Within rVV10, RhPt (P4/mmm) is found to have a V/N of 15 Å³ per atom.

Hf$_{2}$CrMn$_{3}$ (R$\bar{3}$m) (-0.75% uniaxial strain along [1-100]) was studied in DFT (PBEsol), where its V/N equals 14 Å³ per atom.

Within vdW-DF3-opt2, PbCu$_{2}$SiSe$_{2}$Te$_{2}$ (C2) is found to have a V/N of 25 Å³ per atom.

Cs2AuBi (Cmcm) was studied in hybrid DFT (HSE06), where its V/N equals 45 Å³ per atom.

Sc$_{4}$InGaN$_{6}$ (P2/m) was studied in DFT (PBEsol), where its V/N equals 11 Å³ per atom.

Within DFT (r2SCAN), HfZrRuN$_{3}$ (P3m1) is found to have a V/N of 11 Å³ per atom.

chalcopyrite MgSiP$_{2}$ (I$\bar{4}$2d) (+2% uniaxial strain along [100]) was studied in DFT (PBEsol), where its V/N equals 21 Å³ per atom. Experiment gives unstrained MgSiP2 (I-42d) a volume of 20.65 Å³/atom (diffraction).

Within DFT (PBEsol), ordered ZnSe$_{0.125}$Te$_{0.875}$ (P3m1) is found to have a V/N of 27 Å³ per atom.